Simulation summary

Crystal  Space group  Case  Functional  Remark  Result  experiment
Nb2Mo4IrPt  Pm  -  r2SCAN  -  DOS within ~0.2 eV of EF 1.023 states/eV per atom  -
HfS₄V₂  Imma  -  r2SCAN  -  maximum spin magnetic moment on a single atom 2.338 μB  -
InO₇Ti₂Tl  C2  -  r2SCAN+D3(BJ)-ATM  -  effective mass of electrons 0.94 m₀  -
ScRhPt2  P4/mmm  -  PBEsol  -  lowest zone-centre optic mode frequency (negative when imaginary) 122.3 cm⁻¹; phonon-limited basal-plane resistivity at 300 K 11.58 μΩ cm; ρph(300 K) along c 11.85 μΩ cm; e-ph coupling constant 0.323; electron mean free path (EMFP) at 300 K 7.769 nm  -
CoPd₂Sc₃  P4/mmm  -  r2SCAN  -  atomic volume 17 A^3/atom  -
MgCdSe2  P-4m2  -  HSE06  -  calculated VBM–CBM gap 2.3 eV  -
SrGeAs2O8  C2/m  on the lattice of SrGeP2O8  r2SCAN  -  total (electronic + ionic) dielectric constant 13  -
MgSe₄Zn₃  P4̄3m  -  HISS+SOC  -  calculated VBM–CBM gap 2.9 eV  -
GdSc₄  I4/mmm  -  MACE-MPA-0 (machine-learned potential)  not the ground state  atomic volume 26 A^3/atom  -
CoFe₃Pt₂  P4/mmm  -  PBEsol  -  bulk modulus B0 223 GPa  -
Ge₂TiZr  P2/m  -  optB88-vdW  -  heat of formation -0.5 eV per atom  -
AlCu₂Ta  P4/mmm  -  PBEsol  -  bulk modulus B0 168 GPa  -
Mo₂Se₆Ti  P3m1  (0001) plane strained biaxially by -1.5%  r2SCAN+D3(BJ)  -  lowest zone-centre optic mode frequency (negative when imaginary) 20.92 cm⁻¹  -
Cu2Sb-type AlGeMn  -  P = 5 GPa  r2SCAN+rVV10  -  calculated VBM–CBM gap 0.0 eV  AlGeMn (P4/nmm) at ambient pressure: band gap = 0 eV (metallic, no gap)
CuGa₅Hf  P4/mmm  -  r2SCAN  -  heat of formation -0.2 eV per atom  -
S₂Sr  Immm  same cell size and shape as BaS₂  HSE06  -  calculated VBM–CBM gap 2.0 eV  S2Sr (C2/c): band gap = 2.47 eV (nanostructure, diffuse reflectance)
MgRh₅  R32  (0001) plane strained biaxially by +1.2%  r2SCAN  -  lowest zone-centre optic mode frequency (negative when imaginary) 91.79 cm⁻¹  -
AlKS₂  Ama2  -  SevenNet-0 (machine-learned potential)  -  heat of formation -1.3 eV per atom  -
B₄TiY  Immm  -  mBEEF  -  heat of formation -0.7 eV per atom  -
CuMoPt₂  P4/mmm  -  HSE06  doubtful: it includes the strain energy of another functional's geometry  heat of formation -0.3 eV per atom  -
rock-salt CdS  Fm-3m  +2% biaxial strain in the (001) plane, other dimensions held  SCAN+rVV10  -  strain energy per atom 8.052 meV/atom; average in-plane stress (σxx + σyy)/2 (tensile > 0) 3.792 GPa  -
AgGaPd  P6̄m2  same cell size and shape as MgPdGa  PBEsol  -  average nearest-neighbor distance 2.646 angstrom; average Ag-site bond length (14 nearest neighbors) 2.921 angstrom  -
BiIrZr  F4̄3m  -  PET-OMAD-S (machine-learned potential)  -  atomic volume 22 A^3/atom  -
InN₃Sc₂  P3̄m1  uniaxial strain ∥ [0001]: +0.5%  rSCAN  -  atomic volume 12 A^3/atom  -